Compound	Symmetry	System	measured	Theory	Remark	Result
In₄GaAsP₄	Imm2, no. 44	-	-	LDA	-	volume 24.3 Å³ per atom
HfPtS₂Se₂	Cm, no. 8	-	-	PET-MAD-S 1.6+D3(BJ) (machine-learned potential)	doubtful: the cells may differ in a second way, such as a distortion that only some of them made, so their differences needn't come from the stated change	GH 19.27 GPa; Hill-averaged Young's modulus 49.41 GPa
Sr₂PtAgN	P4/mmm, no. 123	-	-	PBEsol	-	formation energy from the elements -0.54 eV per atom
Z-phase NbCrN	-	+2% strain applied along the [001] axis	-	HISS	-	theoretical band gap Eg 0.00 eV
ordered Ge₀.₇₅Si₀.₂₅	P4̄m2, no. 115	pressure: 6 GPa	-	PBEsol	doubtful	average κL at 300 K 40.30 W/mK; in-plane (⊥ c) lattice thermal conductivity at 300 K 42.78 W/mK; lattice contribution to the c-axis thermal conductivity at 300 K 35.32 W/mK; average lattice thermal conductivity of the isotopically pure crystal at 300 K 45.16 W/mK
ZnInGaSnN4	Pm	-	-	r²SCAN	-	avg. distance from Ga to its 4 NNs 1.975 angstrom; avg. distance from In to its 4 NNs 2.155 angstrom
SnAgSb	P4/nmm, no. 129	-	-	PBEsol+D3(BJ)	-	density of states N(E) averaged over approximately EF ± 0.2 eV 0.350 states/eV per atom
PtAlF₆	C2/m, no. 12	-	-	r2SCAN+rVV10	without LO-TO splitting	ω_max(Γ) 668 cm-1
Li₂CdSnSe₄	I4̄2m, no. 121	-	Li2CdSnSe4 (Pna21): volume 25.80 Å³/atom (293 K, diffraction)	MACE-MPA-0 (machine-learned potential)	-	volume 27.0 Å³ per atom
K₂SnH₆	Fm3̄m, no. 225	-	-	LDA	-	lowest zone-centre optic mode frequency (negative when imaginary) 128.8 cm-1
Ta2RhSi2	P4/mbm	-	-	PET-OMat-S (machine-learned potential)	doubtful: it relaxed to a cell whose proportions differ from the given one's by over 8%	volume 15.2 Å³ per atom
ScGaO₃	Pcca, no. 54	-	-	MACE-MPA-0+D3(BJ) (machine-learned potential)	-	lowest zone-centre optic mode frequency (negative when imaginary) 80.31 cm-1
GaAl₂P₃	P3m1, no. 156	-3.6% biaxial strain parallel to (0001)	-	r²SCAN	-	strain along the (0001) plane normal 1.856 %
Y₄Hf₃ZrSb₄	C2/m, no. 12	-	-	PBEsol	-	aggregate compressional wave velocity VP 4.235 km/s; aggregate shear-wave velocity VS 2.354 km/s; ΘD (elastic) 269.9 K
Rb₆OTe₂	P3̄m1, no. 164	-	-	HSE06	doubtful	reciprocal of the direction-averaged inverse hole effective mass 1.044 m_0
Lu2RuNi3	R-3m	-	-	r²SCAN	without LO-TO splitting	ω_max(Γ) 286 cm-1